C2H2N4O12 in P21/c, +1.2% biaxial strain in the (010) plane
functional: HSE06+D3(BJ)
theoretical electronic band gap: 5.98 eV

TiAlMo5 in Fmm2, at 6 GPa
functional: r2SCAN+rVV10
theoretical electronic band gap: 0.00 eV

CsIO3 in R3m, -2.4% biaxial strain in the (0001) plane, other dimensions held
functional: BLYP
theoretical electronic band gap: 2.42 eV
expt.: unstrained CsIO3 (R3m): band gap = 4.2 eV (powder)

Sr3Cr2S8 in R-3m
functional: HSE06
theoretical electronic band gap: 0.00 eV